Calculated properties

Within GGA-PBEsol, rhombohedral PdAu$_2$Zn$_2$ (space group R$\bar{3}$m) is found to have a near-Fermi-level density of states (DOS, window half-width ≈ 0.2 eV) of 0.235 states/eV per atom.
Within HSEsol, hexagonal BaCaSi$_4$ (space group P6/mmm) is found to have a calculated band gap of 0.00 eV.
AlB2-type chromium diboride (space group P6/mmm) (under biaxial strain of +3% in the (0001) plane) was studied in BEEF-vdW (remark: doubtful), where its lowest ω$_{opt}$(Γ) (< 0 if imaginary) equals 407.0 cm^-1.
higher manganese silicide Mn$_4$Si$_7$ ([001] axis strained uniaxially by +0.8%) was studied in GGA-PBEsol, where its m$_h$* (harmonic average over directions) equals 1.947 m_0, its ΔE vs. the undeformed cell equals 0.815 meV atom⁻¹ and its uniaxial normal stress (compression negative) equals 2.798 GPa.
triclinic C$_{26}$H$_{18}$Se$_2$ (space group P$\bar{1}$) (external pressure of 0.5 GPa) was studied in r²SCAN (remark: doubtful), where its m$_h$* (harmonic average over directions) equals 3.288 m_0.
When unstrained B (β-rhombohedral, R-3m) is measured, the electron mass is 4.5 m_e. α-B (space group R-3m) (-0.8% uniaxial strain along [11-20]) was studied in TASK, where its conduction-band effective mass equals 0.54 m_0.
Rb3NbSe3Te (space group R3m) was studied in DD-RSH-CAM, where its calculated band gap equals 3.37 eV.
Within SevenNet-l3i5 (machine-learned potential), trigonal ScInPbI$_6$ (space group P312) is found to have a mean atomic volume of 47.1 Å³/atom.
As measured, unstrained LaNi2AsN (Cmcm) has a band gap of 0 eV (metallic, no gap). LaNi2AsN (space group Cmcm) (+3% shear strain between [001] and [010]) was studied in LDA (VWN), where its calculated band gap equals 0.00 eV.
hexagonal TiMo$_2$AlC$_2$ (space group P6$_3$/mmc) was studied in HISS, where its near-Fermi-level density of states (DOS, window half-width ≈ 0.4 eV) equals 0.342 states/eV per atom.
Within vdW-DF2, monoclinic Cu$_3$AsSeS$_3$ (space group Cm) is found to have a near-Fermi-level density of states (DOS, window half-width ≈ 0.4 eV) of 0.257 states/eV per atom.
tetragonal Hf$_3$Mo$_4$ (space group I4/mmm) was studied in r2SCAN-L, where its near-Fermi-level density of states (DOS, window half-width ≈ 0.2 eV) equals 1.331 states/eV per atom.